According to DFT-LDA, Sc2GaAl2As5 (space group Imm2, orthorhombic) has a heat of formation of -0.6 eV atom⁻¹.
At the PET-OMat-S (machine-learned potential) level, Nb5As6 (space group P63/mcm) shows a lowest optical-branch frequency at the BZ center (negative for an imaginary mode) of -73.05 cm-1.
According to PET-OMat-S (machine-learned potential), WC-type NbN (-2.4% biaxial strain in the (10-10) plane) has a lowest optical-branch frequency at the BZ center (negative for an imaginary mode) of 546.3 cm-1.
As measured, unstrained AlSb (zincblende, F-43m) has a density of 4.22 g/cm³. According to GGA-PBEsol, wurtzite AlSb (space group P6_3mc, hexagonal) (-4.5% biaxial strain in the (0001) plane) has a unit-cell parameter a of 4.153 Å, a length of lattice vector c of 7.337 Å, a volumetric mass density of 4.507 g/cm^3, a nearest-neighbor distance averaged over all atoms of 2.602 Å, a shortest center-to-vertex distance in the Sb coordination polyhedron of 2.602 Å and a longest Sb–neighbour distance in the first coordination sphere of 2.659 Å.
In the lab, Ba2Pd7Hg3O14 (C2/m) shows a volume of 13.79 Å³/atom (diffraction). According to GGA-PBE, Ba2Pd7Hg3O14 (space group C2/m, monoclinic) has an average volume per atom of 15 Å³/atom.
According to GGA-PBE, ordered InTe0.75S0.25 (space group Cmmm, orthorhombic) has a unit-cell parameter a of 7.116 Å, a b of 12.11 Å, a length of lattice vector c of 11.95 Å, a volumetric mass density of 5.640 g/cm^3 and a nearest-neighbor distance averaged over all atoms of 2.945 Å.
According to TPSS, a nanosheet of ScGe2SbS5 (-1% biaxial strain in its plane) (remark: doubtful) has an E_vac − E_VBM of 6.4 eV.
At the DFT-LDA level, YTaC2 (space group R-3m, rhombohedral) shows a heat of formation of -0.6 eV atom⁻¹.
According to optB88-vdW, NbZr2CN2 (space group P3m1, trigonal) has a near-Fermi-level density of states (DOS, window half-width ≈ 0.2 eV) of 0.335 states/eV per atom.
According to PBE+D3(BJ), Ga4GeTe8 (space group C2/m) has a near-Fermi-level density of states (DOS, window half-width ≈ 0.4 eV) of 0.250 states/eV per atom.
When BaTiO3 (R3m) is measured, the volume is 12.83 Å³/atom (diffraction). According to MACE-MPA-0+D3(BJ) (machine-learned potential), rhombohedral BaTiO3 has an average volume per atom of 13 Å³/atom.
At the GGA-PBE level, Al2AsSb (space group R3m) (-1% biaxial strain in the (11-20) plane) shows a unit-cell parameter a of 4.202 Å, a length of lattice vector c of 20.54 Å, a volumetric mass density of 3.944 g/cm^3, a nearest-neighbor distance averaged over all atoms of 2.525 Å, a shortest center-to-vertex distance in the Sb coordination polyhedron of 2.618 Å and a longest Sb–neighbour distance in the first coordination sphere of 2.664 Å.
At the PET-MAD-S 1.6 (machine-learned potential) level, In2Ga3AlSb6 (space group Pmm2, orthorhombic) (remark: without LO-TO splitting) shows a highest Γ-point phonon frequency of 316 cm-1.
According to GGA-PBEsol, fluorite-type AuGa2 has a near-Fermi-level density of states (DOS, window half-width ≈ 0.2 eV) of 0.308 states/eV per atom, a mean Fermi speed of 11.17 10⁵ m/s, an isotropic shear modulus μ (Hill approximation) of 18.73 GPa, an E_VRH of 52.41 GPa, a C11 of 102.0 GPa and a C12 of 79.03 GPa.
At the PBE+D3(BJ) level, PdTaNbS6 (space group Cm, monoclinic) (+1.5% uniaxial strain along [010]) shows a unit-cell parameter a of 11.51 Å, a b of 3.288 Å, a length of lattice vector c of 9.796 Å, a volumetric mass density of 5.646 g/cm^3, a nearest-neighbor distance averaged over all atoms of 2.401 Å and a shortest center-to-vertex distance in the Ta coordination polyhedron of 2.481 Å.
At the GGA-PBEsol level, Ti2CN (space group P4/mmm, tetragonal) shows a unit-cell parameter a of 3.003 Å, a length of lattice vector c of 4.249 Å, a volumetric mass density of 5.276 g/cm^3 and a nearest-neighbor distance averaged over all atoms of 2.124 Å.